{"formula": "HfSnS2Se2", "sg": "#6", "xc": "LDA", "remark": "doubtful: it includes the strain energy of another functional's geometry", "heat of formation [eV/atom]": -0.90}
{"formula": "BaSb2O6", "sg": "P-31m", "case": "+2.4% biaxial strain in the (0001) plane", "xc": "GGA-PBEsol", "softest optical mode frequency at q = 0 (negative if unstable) [cm-1]": 90.84}
{"formula": "Ti2NbVO8", "sg": "#71", "case": "-0.8% (010) biaxial strain", "xc": "PBE+rVV10L", "net magnetic moment μ [Bohr magnetons per atom]": 0.17}
{"formula": "Li2SnTeO6", "sg": "R3", "xc": "SevenNet-l3i5 (machine-learned potential)", "elastic stiffness c44 [GPa]": 87.62, "ν_VRH": 0.233, "speed of sound (longitudinal, polycrystalline) [km/s]": 6.432, "vt (polycrystal) [km/s]": 3.797, "Debye characteristic temperature from elastic data [K]": 567.1}
{"formula": "PdCoOS", "sg": "#160", "xc": "SevenNet-l3i5 (machine-learned potential)", "cell volume per atom [Å³/atom]": 13.2}
{"formula": "CdSnO3", "sg": "R32", "case": "on the lattice of ZnSnO3", "xc": "HSE06+D3(BJ)", "computed band gap [eV]": 2.69, "experiment": "unstrained CdSnO3 (Pnma): band gap = 3.0 eV (powder)"}
{"formula": "Ni", "sg": "Fm-3m", "xc": "GGA-PBE", "Debye characteristic temperature from elastic data [K]": 487.1, "experiment": "Debye temperature = 390 K (295 K)"}
{"formula": "TiMo2S6", "case": "free-standing 2D crystal", "xc": "r²SCAN", "workfunction [eV]": 5.91}
{"formula": "face-centered cubic iridium", "xc": "vdW-DF", "density of electronic states g(E) within roughly 0.2 eV on either side of the Fermi level [states/eV per atom]": 1.022, "mean Fermi velocity ⟨vF⟩ [10⁵ m/s]": 7.331, "shear modulus (VRH average) [GPa]": 186.0, "isotropic Young's modulus in the Voigt–Reuss–Hill (VRH) scheme [GPa]": 464.9, "elastic stiffness c11 [GPa]": 493.4, "elastic stiffness c12 [GPa]": 217.7, "experiment": "shear modulus = 210 GPa (fcc, 298 K, annealed), Young's modulus = 524 GPa (fcc), C11 = 580 GPa (single crystal, 300 K), C12 = 242 GPa (single crystal, 300 K)"}
{"formula": "Cd4SeTe3", "sg": "#8", "xc": "GGA-PBE", "me* [m_0]": 0.05}
{"formula": "In6AlN7", "sg": "#119", "xc": "PET-OMAD-S (machine-learned potential)", "bulk elastic modulus [GPa]": 139}
{"formula": "NbW3Se8", "sg": "#187", "case": "+1% (0001) biaxial strain", "xc": "GFN1-xTB (tight binding)", "cell volume per atom [Å³/atom]": 18.9}
{"formula": "rock-salt titanium nitride", "sg": "#225", "case": "+1.5% (001) biaxial strain", "xc": "PET-MAD-S 1.6 (machine-learned potential)", "cell volume per atom [Å³/atom]": 9.8, "experiment": "unstrained TiN (Fm-3m): volume = 9.49 Å³/atom (diffraction)"}
{"formula": "MnBi2Te4", "sg": "R-3m", "case": "+4.5% uniaxial strain along [11-20]", "xc": "PBE+D3(BJ)", "remark": "not the ground state", "net magnetic moment μ [Bohr magnetons per atom]": 0.71}
{"formula": "Li2TaAsO6", "sg": "R3", "xc": "GGA-PBE", "elastic stiffness c13 [GPa]": 96.79, "elastic stiffness c33 [GPa]": 303.4, "elastic stiffness c44 [GPa]": 126.2, "ν_VRH": 0.200, "speed of sound (longitudinal, polycrystalline) [km/s]": 6.966, "vt (polycrystal) [km/s]": 4.266}
{"formula": "rutile niobium dioxide", "sg": "#136", "xc": "CHGNet 0.3.0 (machine-learned potential)", "cell volume per atom [Å³/atom]": 12.2, "experiment": "NbO2 (I41/a): volume = 11.72 Å³/atom (diffraction)"}
{"formula": "SnSi2CGe2", "sg": "#44", "case": "biaxially strained by +2.4% in the (010) plane, cell otherwise fixed", "xc": "GGA-PBE", "density of electronic states g(E) within roughly 0.2 eV on either side of the Fermi level [states/eV per atom]": 0.023, "E_strained − E_unstrained [meV per atom]": 13.37, "⟨σ∥⟩ (tension positive) [GPa]": 4.393}
{"formula": "Nb2O5 (niobium(V) oxide)", "sg": "#59", "case": "+1.5% (010) biaxial strain", "xc": "r²SCAN", "me* [m_0]": 0.77, "experiment": "Nb2O5 (α): electron mass = 4 m_e (oxygen-deficient, n-type, Seebeck effect)"}
{"formula": "Sc2O3 (scandia)", "sg": "#43", "xc": "HSEsol", "computed band gap [eV]": 4.24, "experiment": "Sc2O3 (cubic, Ia-3): band gap = 6.0 eV"}
{"formula": "WMoIr3Al7", "sg": "#149", "xc": "MACE-MPA-0 (machine-learned potential)", "bulk elastic modulus [GPa]": 173}
{"formula": "HfMn3Fe3SiGe5", "sg": "P2", "case": "+1.6% biaxial strain in the (100) plane, other dimensions held", "xc": "r²SCAN", "density of electronic states g(E) within roughly 0.4 eV on either side of the Fermi level [states/eV per atom]": 0.487, "DOS spin polarization near EF [%]": 6.42, "largest on-site spin moment [Bohr magnetons]": 2.862}
{"formula": "GeSi2O6", "sg": "#5", "case": "+2% (001) biaxial strain", "xc": "GGA-PBEsol", "unit-cell edge length a [Å]": 8.841, "cell parameter along the b axis [Å]": 5.029, "lattice constant c [Å]": 5.475, "theoretical density [g cm⁻³]": 3.067, "average nearest-neighbor distance [Å]": 1.639, "minimum first-shell coordination distance d_min of Ge [Å]": 1.741}
{"formula": "W3Mo2Si10", "sg": "#69", "case": "[100] axis strained uniaxially by +1.5%", "xc": "GGA-PBEsol", "distance from molybdenum to the furthest atom in its first coordination sphere [Å]": 2.633, "mean transverse strain ε_trans [%]": -0.194}
{"formula": "BaSrTi2O6", "sg": "P4/mmm", "xc": "GGA-PBEsol", "remark": "doubtful: the cells may differ in a second way, such as a distortion that only some of them made, so their differences needn't come from the stated change", "cell volume per atom [Å³/atom]": 12.1}